First-principles data

ordered SrS0.5Se0.5 (P4/mmm, no. 123); HSE06+BSE; refractive index at 589 nm with excitons: 2.455
ordered Mg0.125Cd0.875S0.125Se0.875 (P3m1, no. 156), -0.5% (0001) biaxial strain; DD-PBE0; computed band gap: 1.79 eV
CdNaPO4 (I-4, no. 82); DFT-PBEsol; shear modulus (Hill average): 15.75 GPa; Young's modulus (Hill average): 42.93 GPa; elastic constant C11: 80.10 GPa; elastic constant C12: 40.04 GPa; elastic constant C13: 43.71 GPa
Be6Te5O (P31m, no. 157); DFT-r2SCAN; bulk modulus: 71 GPa
RbLiBr2 (Immm), -1.5% uniaxial strain along [100]; vdW-DF2; volume: 32.6 Å³ per atom; vs expt.: unstrained RbLiBr2 (Cmcm): volume = 31.56 Å³/atom (diffraction)
Ag3Pt (P4/mmm, no. 123); DFT-r2SCAN; resistivity from phonons at 300 K (in the basal plane): 3.281 μΩ cm; resistivity from phonons at 300 K (along c): 3.942 μΩ cm; electron-phonon coupling constant λ: 0.184; electrons' mean free path at 300 K: 31.21 nm
Ca2ScTaO6 (R-3); r2SCAN+D3(BJ)-ATM; formation energy: -3.52 eV per atom
B2PAs (P-4m2, no. 115), at p = 4 GPa; WC; computed band gap: 1.01 eV
AgAuZr2 (Pmm2, no. 25); PET-OMat-S (machine-learned potential); shear modulus (Hill average): 31.47 GPa; Young's modulus (Hill average): 86.33 GPa; Poisson's ratio (Hill average): 0.371; longitudinal speed of sound in a polycrystal: 3.885 km/s; transverse speed of sound in a polycrystal: 1.757 km/s; elastic Debye temperature: 217.9 K
YLuO4 (Cm, no. 8); DFT-HSE06; computed smallest direct gap: 5.929 eV
Zn2AuHf (F-43m, no. 216); DFT-r2SCAN; lattice constant a: 6.431 Å; density: 12.64 g/cm³; mean distance to the nearest neighbour: 2.785 Å
Ag5Rb (P6/mmm, no. 191); PET-MAD-S 1.6 (machine-learned potential); elastic constant C44: 27.26 GPa; Poisson's ratio (Hill average): 0.313; longitudinal speed of sound in a polycrystal: 3.216 km/s; transverse speed of sound in a polycrystal: 1.677 km/s; elastic Debye temperature: 197.3 K
MgHf2N (Cmcm, no. 63); DFT-r2SCAN; density: 9.788 g/cm³; mean distance to the nearest neighbour: 2.348 Å; lattice constant a: 3.218 Å; lattice constant b: 18.34 Å; lattice constant c: 4.546 Å; mean distance from the Mg site to its 2 nearest neighbours: 2.730 Å
Bi3ScLu5Te3 (Cm, no. 8); DFT-PBEsol; density of states within about 0.4 eV of the Fermi level: 0.446 states/eV per atom; highest zone-centre vibration of the computed cell: 180.9 cm⁻¹; energy of mixing from Sc2BiTe and Lu2BiTe in the R-3m structure: 0.205 meV/atom
SnCaN2 (I-42d, no. 122); DFT (LDA); electron effective mass: 0.24 electron masses
SrBiSe3 (C2/m); PET-OMat-S (machine-learned potential); volume: 34.9 Å³ per atom
ordered Rb0.5K0.5O (C2/c, no. 15), +1.5% axial strain in the [001] direction; DFT-r2SCAN; volume: 20.6 Å³ per atom
MgGa2SiN4 (Pmm2); AFQMC; cohesive energy: 4.848 eV/atom
Al4NP2Bi (Pmm2, no. 25); DFT-PBEsol; density of states within about 0.2 eV of the Fermi level: 0.309 states/eV per atom
NaSbS2 (Pm, no. 6); AK13; hole mass (harmonic mean over directions): 0.140 m_e
K4Be4AsP3 (Imm2); HSE12 (remark: without LO-TO splitting); highest zone-center phonon: 636 cm⁻¹
Cu2ZnPbSe4 (I-42m); PET-MAD-S 1.6 (machine-learned potential); formation energy: -0.41 eV per atom
GaZnTi6 (Pm-3, no. 200); PET-OMAD-S (machine-learned potential); shear modulus (Hill average): 57.70 GPa; Young's modulus (Hill average): 148.0 GPa; elastic constant C11: 206.7 GPa; elastic constant C12: 66.89 GPa; elastic constant C44: 50.73 GPa; Poisson's ratio (Hill average): 0.283
CuRh2Si (Immm, no. 71); PET-OMat-S (machine-learned potential); volume: 12.8 Å³ per atom
CuBaGe2 (R-3m, no. 166), constrained to the BaPdGe2 lattice; DFT-PBEsol; resistivity from phonons at 300 K (in the basal plane): 54.74 μΩ cm; resistivity from phonons at 300 K (along c): 99.78 μΩ cm; electron-phonon coupling constant λ: 1.192; electrons' mean free path at 300 K: 3.037 nm
MgO2 (Pa-3), -1% biaxial strain in the (001) plane; RS-DDH; computed band gap: 8.21 eV; vs expt.: MgO2 (Pa-3): optical gap = 4.41 eV (nanostructure, UV-Vis absorption)
MnMg4Se2Te3 (Imm2, no. 44); vdW-DF2 (remark: not the ground state); magnetic moment: 0.50 μB per atom
AgLaBaO4 (I4mm, no. 107); OFR2; density of states within about 0.2 eV of the Fermi level: 0.249 states/eV per atom
CaPt3P (P4mm); DFT-r2SCAN; resistivity times mean free path, ρλ (along c): 8.785 10⁻¹⁶ Ω m²
Ni4CoFeTa2 (Cmmm, no. 65); EAM (force field); shear modulus (Hill average): 78.36 GPa; Young's modulus (Hill average): 209.6 GPa; highest zone-centre vibration of the computed cell: 300.1 cm⁻¹; energy of mixing from TaCoNi2 and TaFeNi2 in the I4/mmm structure: -3.753 meV/atom; Poisson's ratio (Hill average): 0.338; longitudinal speed of sound in a polycrystal: 5.092 km/s
PtSeO4 (I-4), on the lattice of PtSO4; DFT-r2SCAN (remark: doubtful: two programs disagree under PBEsol); mean distance from the Se site to its 4 nearest neighbours: 1.674 Å
AlSc2LaN4 (Pmmm, no. 47); TASK (remark: doubtful: the gap is so narrow that the bands may be inverted); hole mass (harmonic mean over directions): 0.605 m_e